Simulation summary

fct CoPt, biaxially strained by -0.75% in the (001) plane; HSE; calculated band gap: 0.00 eV [measured: unstrained CoPt (phase not stated): band gap 0 eV (metallic, no gap)]
Fe6SnSi [P4/mmm], spins alternating (100) planes; GGA-PBEsol; calculated band gap: 0.00 eV
CsNaBi2Ti4O12 [Amm2], -1.5% biaxial strain in the (001) plane; r²SCAN; energy relative to the unstrained cell: 3.716 meV/atom; mean in-plane stress, positive in tension: -2.769 GPa
Sn3O4 [P2_1/c]; MS0 (remark: doubtful: it includes the strain energy of another functional's geometry); energy of formation: -1.55 eV per atom
MgCdHg4Se2Te4 [C2]; HSE; volume: 32.4 Å³ per atom
WC-type NbN; PBEsol+DMFT; largest lasting moment of a d shell in the paramagnet: 0.000 μB; largest instantaneous moment of a d shell: 1.568 μB
Li3AgI4 [Amm2]; HSE; volume: 33.7 Å³ per atom
CF4 [C2/c]; HSE06+D3; volume: 13.4 Å³ per atom [measured: volume 13.28 Å³/atom (diffraction)]
SiSe2 [Ibam], uniaxial strain ε = +0.75% along [100]; r²SCAN+rVV10; hole mass (harmonic mean over directions): 1.483 m_e
CaZrN2 [Imma]; GGA-PBEsol; calculated band gap: 0.00 eV
Cu4Ge2SeSTe4 [Cm]; GGA-PBEsol; volume: 23.8 Å³ per atom
CsNiO2 [Cmcm], spins ferromagnetic; MS1; largest spin moment on one atom: 0.618 μB
Mn2B2Ge [Cmmm]; RPA@PBEsol (remark: doubtful: it includes the strain energy of another functional's geometry); energy of formation: -0.09 eV per atom
MgVF6 [C2/m]; HSE; calculated band gap: 3.01 eV
FeCN2 [P6_3/mmc]; r²SCAN+rVV10 (remark: not the ground state); calculated band gap: 0.00 eV
ZnSiPSb [Cc]; DFT-LDA; mean electron mass: 0.38 electron masses